First-principles data

1. MoSSe [Pnnm, No. 58], As-for-Se substitution, 1 in 8: HSE06+D3(BJ) (remark: doubtful: a missing or small moment may come from starting with too little spin, or none) calculated max. energy gap near E_F 0.800 eV [observed: MoSSe (P3m1): optical gap = 1.78 eV (film, 1 layer, 0 K, photoluminescence of the neutral exciton)]
2. magnesium orthovanadate [R-3m, No. 166]: hybrid DFT (HSE06) calculated max. energy gap near E_F 5.133 eV, calculated HOMO-LUMO energy gap ΔE_HL 5.133 eV [observed: Mg3V2O8 (Cmce): optical gap = 3.85 eV (fundamental absorption boundary, optical absorption)]